formula, symmetry, system, method, remark, result, experiment
rock salt LaAs, -, "ε_biax = -3% in the (001) plane, all other strains zero", MACE-MPA-0 (machine-learned potential), -, energy difference ΔE with respect to the unstrained lattice 30.40 meV/atom; mean in-plane normal stress in the tension-positive convention -5.881 GPa, -
ordered Hf0.75Zr0.25O2, I-42m, -, MACE-MPA-0 (machine-learned potential), -, mean atomic volume 11 Å3/atom, -
GaAlN2, R3m, +0.75% uniaxial strain along [11-20], PBEsol, without LO-TO splitting, maximum zone-center phonon frequency (no LO-TO splitting) 705 cm^-1, -
calcium titanium tantalum oxide (Ca2TiTaO6), P4/mmm, -, PBE+U, -, calculated bandgap energy 0.0 eV, -
Mg2Cd2CaZnSe6, Cm, -, r2SCAN, -, minimum optical phonon frequency ω_min at the Γ point (imaginary modes negative) 32.34 cm^-1; average high-frequency dielectric constant 5.095; direction-averaged n(0) 2.257, -
SnS2, I-42d, -, LDA, without LO-TO splitting, maximum zone-center phonon frequency (no LO-TO splitting) 346 cm^-1, "SnS2 (P-3m1): highest zone-centre phonon 339 cm⁻¹ (single crystal, room-temperature far-infrared reflectivity)"
intermetallic KZnBi, P4/nmm, -, PBEsol+D3(BJ), -, heat of formation -0.3 eV/atom, -
Ba2OTe, P3m1, -, PBE, -, lattice constant a 4.707 Å; unit cell dimension c 8.427 Å; theoretical density 4.295 g/cc; mean nearest-neighbor separation 2.794 Å; minimum first-shell distance around Te 3.253 Å; longest Te–X distance (X = first-shell neighbor) 3.334 Å, -
Sn3S4Se2, P-3m1, -, r2SCAN, -, calculated bandgap energy 0.8 eV, -
C, -, "sheet, +0.8% biaxial strain in its plane", AM05, -, calculated bandgap energy 0.0 eV, -
intermetallic YAu2, P6/mmm, under 3 GPa, rSCAN, -, mean atomic volume 21 Å3/atom, -
barium lanthanum niobium oxide (Ba2LaNbO6), C2/m, biaxially strained by -1.2% in the (001) plane, PW91, doubtful, hole effective mass (harmonic mean over directions) 2.839 mₑ, -